Computed values

Crystal, Symmetry, Case, measured, Functional, Remark, Result
As3Sc4Te, Cmmm, -, -, DFT-HSE06, -, bulk modulus 88 GPa
aluminium niobate, Cmmm, -, -, DFT-PBEsol, -, bulk modulus 220 GPa
F5K2Mo, P4/mmm, -, -, TASK, not the ground state; doubtful, mean electron mass 0.79 m_e
CaGa3Zn, I-4m2, -, -, DFT-PBEsol, -, "elastic constant C33 147.2 GPa; elastic constant C44 43.45 GPa; Drude plasma energy (mean over directions) 5.054 eV; Drude plasma energy (in the basal plane) 5.710 eV; Drude plasma energy (along c) 3.378 eV; resistivity times mean free path, ρλ (mean over directions) 19.36 10⁻¹⁶ Ω m²"
ordered AlAs0.5Sb0.5, P3m1, "+1% equibiaxial strain in (0001), other strain components zero", -, PBE0, -, theoretical smallest direct gap 1.478 eV
tellurium disulfide, C2, at a pressure of 1 GPa, -, r2SCAN+rVV10, -, longest distance from S to its first shell of neighbours 2.075 Å; change in volume -5.681 %
CuCo5, P-62m, -, -, DFT-r2SCAN, -, theoretical band gap 0.00 eV
TaW3Si8, Pmmm, -, -, HSE12s, -, theoretical band gap 0.00 eV
Ca5NbO6, C2/m, -, -, MS-PBEl, -, energy of formation -2.51 eV/atom
CsIO6Pt, P312, -, -, MACE-MPA-0 (machine-learned potential), -, elastic constant C44 3.75 GPa; Poisson's ratio (Hill average) 0.308; longitudinal speed of sound in a polycrystal 2.957 km/s; transverse speed of sound in a polycrystal 1.556 km/s; elastic Debye temperature 194.0 K
AgAsSc2Se2, I-4m2, -, -, DFT-HSE06, -, volume 28.0 Å³/atom
ordered In0.6Al0.4Sb, R3m, -, -, r2SCAN+D3(BJ)-ATM, -, theoretical smallest direct gap 0.591 eV
ordered In1.5Ga0.5S1.5Se1.5, R3, -, -, DFT-PBEsol, -, theoretical band gap 0.00 eV
M'-type gadolinium tantalate, -, +2% equibiaxial strain in (001), -, DFT-PBEsol, -, "largest spin moment on one atom 6.869 μB; energy relative to the unstrained cell 7.821 meV/atom; mean in-plane stress, positive in tension 4.844 GPa"
HgAl2, Fm-3m, on the lattice of AuAl2, -, SOGGA, -, density of states within about 0.2 eV of the Fermi level 0.246 states/eV per atom; mean Fermi velocity 8.725 10⁵ m/s
MgZn3Se2Te2, P3m1, on the lattice of CdZn3Se2Te2, -, M06-SX, -, theoretical band gap 1.49 eV
rhombohedral lanthanum aluminum oxide, -, -1.5% equibiaxial strain in (0001), unstrained LaAlO3 (R-3c): volume = 11.05 Å³/atom (diffraction), SG4, -, volume 10.5 Å³/atom
ordered In0.25Al0.75P0.5Sb0.5, Cm, -2% equibiaxial strain in (001), -, DFT-HSE06, -, theoretical band gap 1.34 eV
Nb2PdSi2, Immm, -1.5% uniaxial strain along [100], -, PBEsol+DMFT, -, largest lasting moment of a d shell in the paramagnet 0.051 μB; largest instantaneous moment of a d shell 1.734 μB; mass enhancement of the quasiparticles 1.091
F6GeInLi, P312, -, -, DFT-r2SCAN, without LO-TO splitting, top optical phonon 601 cm-1
gallium(III) phosphide, P-6m2, -, GaP (F-43m): density = 4.13 g/cm³ (theoretical density), DFT-r2SCAN, -, density 4.795 g/cm³; mean distance to the nearest neighbour 2.595 Å; lattice constant a 3.599 Å; lattice constant c 3.109 Å; shortest distance from Ga to another atom 2.595 Å
Cl5Rb2Sc, P4/mmm, fixed Cs2ScCl5 cell, -, DFT-PBEsol, without LO-TO splitting, top optical phonon 312 cm-1
InKO2, R3m, fixed KScO2 cell, -, DFT-HSE06, -, theoretical smallest direct gap 4.120 eV
Na2BaSrBi2, P-4m2, -, -, PBEsol+D3, -, theoretical smallest direct gap 0.916 eV